Computed values

At the DFT (PBEsol) level, NaTlIn2ICl3 [Pm] shows a reciprocal of the direction-averaged inverse hole effective mass of 1.946 mₑ, an arithmetic mean of the Voigt and Reuss shear moduli of 7.51 GPa, a VRH Young's modulus of 19.80 GPa, a ν_VRH of 0.319 and a polycrystalline P-wave velocity of 2.410 km s⁻¹.
According to r2SCAN+rVV10, HfTiS2Se2 [Cm] has an arithmetic mean of the Voigt and Reuss shear moduli of 25.68 GPa, a VRH Young's modulus of 62.79 GPa and a ν_VRH of 0.223.
According to r2SCAN+D3(BJ)-ATM, 2H-TaS2 [#194] (+0.5% biaxial strain in the (0001) plane) has a V/N of 19.6 Å^3/atom. In the lab, unstrained TaS2 (P63/mmc) shows a volume of 19.18 Å³/atom (diffraction).
According to OFR2, wurtzite HgSe has an energy difference ΔE vs. the rock salt (B1) structure of -88.71 meV atom⁻¹.
According to HSE06 hybrid DFT, Ag3BiSe4 [#38] has a near-Fermi-level density of states (DOS, window half-width ≈ 0.4 eV) of 0.402 states/eV per atom.
At the DFT (PBEsol) level, V2Co4PtGeSi4 [#107] (at 5 GPa) shows a V/N of 11.3 Å^3/atom.
According to N12-SX, W2CrTe4Se2 [#156] has a magnetic moment of 0.24 μB per atom.
At the r2SCAN meta-GGA level, a 2D form of As2Se3 (+2.4% biaxial strain in its plane) shows a lowest zone-center optical phonon frequency (negative if imaginary) of 33.73 cm-1.